| Crystal | Space group | Case | experiment | Functional | Remark | Computed bandgap energy [eV] |
|---|---|---|---|---|---|---|
| K3ZnF6 (potassium zinc fluoride) | P-1 | under biaxial strain of -1.5% in the (001) plane | - | HSE06 | doubtful: a missing or small moment may come from starting with too little spin, or none | 0.00 |
| lead hafnate | P21/m | - | PbHfO3 (perovskite, Pbam): band gap = 3.4 eV (optical measurement) | HSE06 | - | 3.31 |
| Ta-Nb-Mn-Fe compound Ta4Nb4MnFe | Cmmm | uniaxial [010] strain of +2.4%, laterally clamped | - | HSE06 | - | 0.00 |
| LiNbO3-type lithium tantalate | - | uniaxial [0001] strain of -3% | unstrained LiTaO3 (R3c): band gap = 4.7 eV | HSE06 | - | 4.95 |
| Pd3MoSe5 (palladium molybdenum selenide) | R3 | - | - | HSE06 | - | 0.00 |
| Cs2Te5 (cesium telluride) | C2/m | - | - | TPSSh | - | 1.11 |
| Au2AsPO8 | C2 | uniaxial [010] strain of +1.2% | - | mBJ | - | 2.96 |
| zinc-blende CdSe | F-43m | - | band gap = 1.7 eV (zincblende, 300 K) | DD-RSH-CAM | - | 1.56 |
| Al5PSb4 | I-4 | - | - | LAK | - | 1.78 |
| VNbC2 (vanadium niobium carbide) | I41/amd | using the TaNbC2 cell parameters | - | HSE06 | - | 0.00 |
| BaSnWO6 (barium tin tungsten oxide) | P312 | using the BaPtWO6 cell parameters | - | r2SCAN | - | 3.07 |
| ZnCdGe2P3As | P1 | - | - | HISS | - | 1.93 |